Computed values

formula	symmetry	case	method	result	experiment
24R-SiC	-	+1.5% uniaxial strain along [11-20]	PBE	hole mass (harmonic mean over directions) 0.560 m_e; energy relative to the unstrained cell 3.165 meV/atom; uniaxial stress, positive in tension 6.588 GPa	unstrained SiC (phase not stated): hole mass 1 m_e
Ca4ZnO5	I4/mmm	+1.6% uniaxial strain along [001]	r2SCAN	calculated band gap 2.99 eV	-
beta-MoHg2O4	-	+1.6% uniaxial strain along [001]	r²SCAN+D3(BJ)	lattice constant a 5.125 Å; lattice constant b 8.935 Å; lattice constant c 11.01 Å; density 7.536 g/cm³; mean distance to the nearest neighbour 1.891 Å; shortest distance from Hg to its first shell of neighbours 2.174 Å	MoHg2O4 (P21/c): a = 5.113, b = 9.018, c = 10.86 Å (diffraction, on the paper's own axes)
Ho-Pt-Bi compound HoPtBi	P42/mmc	-	PBEsol	volume 25.5 Å³ per atom	-